Nb-Fe-Pt-Sn compound Nb2FePtSn2 [I-42d, No. 122], +1.5% biaxial strain in the (100) plane
functional: HSE
calculated VBM–CBM gap: 1.1 eV

tantalum tungsten vanadium germanide TaWV2Ge2 [P4mm, No. 99]
functional: optB88-vdW
calculated VBM–CBM gap: 0.0 eV

BeCdZnMgSe4 [I-4, No. 82]
functional: evGW0@r²SCAN
calculated VBM–CBM gap: 3.4 eV

lanthanum orthoniobate [P2/c, No. 13]
functional: DD-r²SCANH
calculated VBM–CBM gap: 5.8 eV
observed: LaNbO4 (C2/c): optical gap = 4.35 eV (from a fit that allows for excitons, at an unstated temperature, by diffuse reflectance, on a powder)

Zr-W-Ti compound ZrWTi2 [Fm-3m, No. 225]
functional: HSE
calculated VBM–CBM gap: 0.0 eV

Sc-Ag-Zn-Al compound ScAgZnAl [F-43m, No. 216], +2% biaxial strain in the (001) plane
functional: HSE
calculated VBM–CBM gap: 0.0 eV

C3S [P-43m, No. 215], on the lattice of Ca3GeO5
functional: HSE
calculated VBM–CBM gap: 4.7 eV

CsAgS [P-6m2]
functional: r²SCAN
calculated VBM–CBM gap: 0.8 eV